First-principles data

DFT (PBE) predicts that IrPt$_{4}$Al$_{7}$ [P2/m] (4 GPa) has a calculated VBM–CBM gap of 0.00 eV.
RPBE predicts that ScBN$_{2}$ [R3m] has a calculated VBM–CBM gap of 2.64 eV.
DFT-LDA predicts that LiInPI [R3m] (using the LiInPBr cell parameters) has a calculated VBM–CBM gap of 0.30 eV.
hybrid DFT (HSE06) gives ordered AlP$_{0.2}$As$_{0.8}$ [I-4m2] (using the Ga$_{5}$PAs$_{4}$ cell parameters) a calculated VBM–CBM gap of 2.17 eV.
DFT (PBEsol) gives Sn$_{4}$SSe$_{2}$Te [Pmm2] (ε$_{biax}$ = +1% in the (001) plane) a calculated VBM–CBM gap of 0.00 eV.
DFT (PBE) predicts that corundum-type titanium sesquioxide [R-3c] (ε$_{biax}$ = +1% in the (10-10) plane) has a calculated VBM–CBM gap of 0.00 eV. In the lab, unstrained Ti2O3 (corundum, R-3c) shows a band gap of 0.2 eV (approximate, semiconducting phase below 390 K).
MS2 gives Nb$_{5}$MoC$_{3}$B$_{3}$ [P3m1] (5 GPa) a calculated VBM–CBM gap of 0.00 eV.
HSEsol predicts that InGaP2 [P3m1] has a calculated VBM–CBM gap of 1.24 eV. Measurements on InGaP2 (alloy, F-43m) find a band gap of 1.9 eV (295 K).
GW (G₀W₀@PBE) gives TiGeO$_{4}$ [Cmmm] a calculated VBM–CBM gap of 2.74 eV.
GW (G₀W₀@PBE) predicts that Ti$_{2}$CO$_{2}$ [I-4m2] (ε_[100] = +3%, uniaxial) has a calculated VBM–CBM gap of 1.70 eV.
DFT (PBE) gives YSc$_{4}$GaN$_{6}$ [C2] (using the YSc$_{4}$InN$_{6}$ cell parameters) a calculated VBM–CBM gap of 0.58 eV.
rSCAN predicts that Ta$_{5}$NbN$_{6}$ [P-6] has a calculated VBM–CBM gap of 0.00 eV.